Simulation summary

- alpha-BaSnP2O8, -4.5% uniaxial strain along [010]: PBE+D3 electron effective mass 0.69 m_e
- orthorhombic zirconium germanate (ZrGeO4) [Pmn2_1]: WC calculated band gap 1.93 eV
- monoclinic PtNiSi2 [P2_1], +1% biaxial strain in the (001) plane: PBE volume 14.0 Å³/atom
- wurtzite copper(I) chloride: PBE+D3 volume 19.3 Å³/atom [experiment: volume 21.25 Å³/atom (diffraction)]
- MgGeN2 [R3m]: MACE-MPA-0+D3(BJ) (machine-learned potential) (remark: without LO-TO splitting) highest zone-center phonon 803 cm-1
- GeSc2SeTe3, sheet, -0.5% biaxial strain in its plane: HSEsol calculated band gap 0.33 eV
- tetragonal MgHgSe2 [P4/mmm], at 1.5 GPa: r2SCAN lattice constant a 3.950 Å, lattice constant c 5.620 Å, density 7.249 g/cm³, mean distance to the nearest neighbour 2.793 Å, mean distance from the Mg site to its 6 nearest neighbours 2.799 Å
- InB6Sb7 [R3m]: RPBE density of states within about 0.4 eV of the Fermi level 0.199 states/eV per atom
- trigonal Cd4Se3Te [P3m1], +2.4% biaxial strain in the (0001) plane, other dimensions held: HSE06 calculated band gap 0.90 eV
- rhombohedral BiAlO3 [R-3c]: PBEsol density 8.796 g/cm³, mean distance to the nearest neighbour 2.003 Å, lattice constant a 5.361 Å, lattice constant c 12.93 Å, mean distance from the Bi site to its 3 nearest neighbours 2.373 Å [experiment: BiAlO3 (perovskite, R3c): density 8.201 g/cm³ (from unit-cell volume)]
- rock-salt hafnium nitride: PBE (remark: without LO-TO splitting) highest zone-center phonon 470 cm-1
- tetragonal Na4LiH5 [I4/mmm]: PBEsol bulk modulus 26 GPa
- orthorhombic Mg3GeO4 [Cmmm]: MACE-MPA-0 (machine-learned potential) shear modulus (Hill average) 62.98 GPa, Young's modulus (Hill average) 164.8 GPa
- tetragonal La2NiHfO6 [P4/mmm]: PBEsol volume 12.6 Å³/atom
- cubic lanthanum ferrite [Pm-3m], at 7.5 GPa: PBEsol+U (remark: doubtful) largest spin moment on one atom 4.345 μB [experiment: LaFeO3 (orthorhombic perovskite, Pnma) at ambient pressure: ordered moment 4.6 μB (for Fe)]
- cubic lanthanum stannate (La2Sn2O7) [Fd-3m], -1.5% biaxial strain in the (001) plane: PBEsol volume 13.7 Å³/atom
- orthorhombic Pb3Si2C3 [Amm2]: PBE lowest optical phonon at the zone centre (negative if imaginary) -109.3 cm⁻¹
- CoNiSi4 [P4/mmm], at 1.5 GPa: GFN1-xTB (tight binding) lowest optical phonon at the zone centre (negative if imaginary) -31.34 cm⁻¹
- tetragonal Pb3GeSe4 [P4/mmm]: r2SCAN calculated smallest direct gap 0.431 eV
- CrVO4 [Cmmm], -3% uniaxial strain along [001]: PBE lattice constant a 6.419 Å, lattice constant b 6.491 Å, lattice constant c 2.795 Å, density 4.760 g/cm³, mean distance to the nearest neighbour 1.902 Å, shortest distance from O to its first shell of neighbours 1.902 Å
- trigonal MgZnO2 [P3m1], -3% uniaxial strain along [0001], other dimensions held: PBE+D3(BJ) calculated band gap 1.92 eV [experiment: Mg0.5Zn0.5O (alloy): band gap 4.5 eV (film)]
- Ta2Al3C4 [P63/mmc], -1% biaxial strain in the (11-20) plane: r2SCAN density of states within about 0.4 eV of the Fermi level 0.128 states/eV per atom, energy relative to the unstrained cell 3.149 meV/atom, mean in-plane stress, positive in tension -4.409 GPa
- monoclinic CdCuW2O8 [P2]: PBE (remark: doubtful: it includes the strain energy of another functional's geometry) formation energy -1.68 eV/atom
- tetragonal Zr3Ga2 [P4/mbm], on the lattice of Nb3Ga2: PBE mean distance to the nearest neighbour 2.574 Å, mean distance from the Zr site to its first shell of neighbours 2.723 Å
- orthorhombic TiW [Cmmm]: PBE (remark: without LO-TO splitting) highest zone-center phonon 229 cm-1
- tetragonal hafnium titanate (HfTiO4) [I4_1md]: LDA volume 11.1 Å³/atom
- rutile manganese(II) fluoride: MACE-MPA-0 (machine-learned potential) (remark: not the ground state) volume 13.9 Å³/atom [experiment: volume 13.11 Å³/atom (diffraction)]
- rhombohedral SnSiGe2 [R3m], +2% biaxial strain in the (0001) plane: PBE lattice constant a 4.256 Å, lattice constant c 20.37 Å, density 4.553 g/cm³, mean distance to the nearest neighbour 2.509 Å, shortest distance from Ge to its first shell of neighbours 2.418 Å, longest distance from Ge to its first shell of neighbours 2.692 Å
- HgAs2O6 [P-31m]: PET-OMat-S (machine-learned potential) volume 12.1 Å³/atom [experiment: volume 11.28 Å³/atom (293 K, diffraction)]
- tetragonal B3P2As [I-4m2], +0.5% uniaxial strain along [100]: HSE06@PBE calculated smallest direct gap 1.803 eV
- YBaCuRuO5 [P4mm]: MACE-MPA-0 (machine-learned potential) shear modulus (Hill average) 45.40 GPa, Young's modulus (Hill average) 119.7 GPa, elastic constant C11 252.5 GPa, elastic constant C12 146.3 GPa, elastic constant C13 59.79 GPa, elastic constant C33 104.3 GPa
- BiInSe2Te, sheet: PBE mean in-plane Young's modulus of the sheet 36.53 N/m